First-principles data

When ZnIn2S2Se2 (space group P1) (at 4 GPa) is calculated with PBEsol, the calculated energy band gap is 1.1 eV.
When MoTaAs2 (space group Imm2) (ε_biax = -1% in the (100) plane) is calculated with rSCAN, the V/N is 17 A^3/atom.
When scandium orthovanadate (space group Cmcm) is calculated with PBEsol+U, the conduction-band effective mass is 1.05 mₑ.
When L12 Pd3Cr is calculated with r2SCAN+rVV10, the calculated energy band gap is 0.0 eV.
When InGa4As4Bi (space group Imm2) is calculated with PBEsol, the V/N is 25 A^3/atom.
We ran PBEsol on RhLuH6 (space group R-3m) and found that its elastic stiffness constant C13 is 51.94 GPa, its elastic stiffness constant C33 is 142.6 GPa, its elastic stiffness constant C44 is 38.50 GPa, its polycrystalline Poisson's ratio ν (Hill average) is 0.263, its longitudinal sound velocity v_l (polycrystalline) is 4.480 km s⁻¹ and its transverse elastic wave velocity in the polycrystal is 2.540 km s⁻¹.
When Cu3PdLa2 (space group Pmm2) is calculated with PBEsol, the lowest zone-center optical phonon frequency (negative if imaginary) is 66.01 1/cm, the electron-phonon coupling strength λ is 0.521 and the conduction-electron mean free path at 300 K is 4.596 nm.
We ran PBEsol on Cs2H2FCl3 (space group Fmm2) (+1.2% [100] uniaxial strain) and found that its strain energy E_s is 0.175 meV/atom and its stress along the uniaxial loading direction (positive for tension) is 0.173 GPa.
When CuC2NH2Br (space group P-1) is calculated with HSE06+D3, the unit-cell edge length a is 3.915 angstrom, the lattice constant b is 6.912 angstrom, the c is 7.796 angstrom, the crystal density is 3.129 g/cm³, the mean nearest-neighbour distance is 1.452 angstrom and the average nearest-neighbor distance around Br (CN = 3) is 2.495 angstrom. Measurements on CuC2NH2Br (P-1) find a = 3.901, b = 6.928, c = 7.731 Å (120 K, X-ray diffraction, on the paper's own axes).
We ran r²SCAN on B8 baria (-3% (11-20) biaxial strain, out-of-plane dimension fixed) and found that its calculated energy band gap is 2.9 eV. Experimentally, unstrained BaO (NaCl structure, Fm-3m) has a band gap of 3.98 eV (2 K, direct, at X).
We ran mBEEF on Zr4Sn3HfN2 (space group Fmmm) and found that its heat of formation is -0.4 eV/atom.
When RhPtAl2 (space group Cmmm) is calculated with SevenNet-0 (machine-learned potential) (remark: doubtful: it relaxed to a cell whose proportions differ from the given one's by over 8%), the Voigt–Reuss–Hill shear modulus is 25.45 GPa, the Young's modulus (Voigt–Reuss–Hill average) is 73.12 GPa, the polycrystalline Poisson's ratio ν (Hill average) is 0.436, the longitudinal sound velocity v_l (polycrystalline) is 4.661 km s⁻¹, the transverse elastic wave velocity in the polycrystal is 1.566 km s⁻¹ and the elastic Debye temperature θ_D is 219.7 K.